Computed values

* Cu₂YSiGe (I4mm): PBEsol cell volume per atom 15.9 Å3/atom
* ZnCd₃S₂TeSe (Pm), m/n superlattice, m = 1, n = 1: PET-MAD-S 1.6 (machine-learned potential) cell volume per atom 26.9 Å3/atom
* Ir₃LuB₂ (P6/mmm): PET-OMat-S (machine-learned potential) cell volume per atom 13.4 Å3/atom
* hexagonal GaInO₃ (P6₃/mmc): LDA cell volume per atom 11.3 Å3/atom; vs expt.: volume 11.42 Å³/atom (diffraction)
* Zn₃Hg₂CdSe₃S₃ (Cm), m/n superlattice, m = 1, n = 1: Stillinger-Weber (force field) cell volume per atom 23.7 Å3/atom
* ordered WS₀.₅Se₁.₅ (P3m1): LDA cell volume per atom 19.0 Å3/atom
* cubic lanthanum aluminate: MACE-MPA-0 (machine-learned potential) cell volume per atom 11.1 Å3/atom; vs expt.: volume 11.11 Å³/atom (diffraction)
* MnP-type PdGe (Pnma): PET-OMat-S (machine-learned potential) cell volume per atom 16.6 Å3/atom; vs expt.: volume 15.75 Å³/atom (diffraction)
* ordered Cd₀.₅Zn₀.₅Te (P3m1): PBEsol cell volume per atom 30.7 Å3/atom
* ordered CdSe₀.₅Te₀.₅ (P3m1): MS2 cell volume per atom 31.6 Å3/atom
* Ga₂InAlSb₄ (P3m1), m/n superlattice, m = 1, n = 1: MACE-MPA-0 (machine-learned potential) cell volume per atom 31.3 Å3/atom
* 2H-tungsten diselenide: rev-vdW-DF2 cell volume per atom 21.0 Å3/atom; vs expt.: volume 20.26 Å³/atom (diffraction)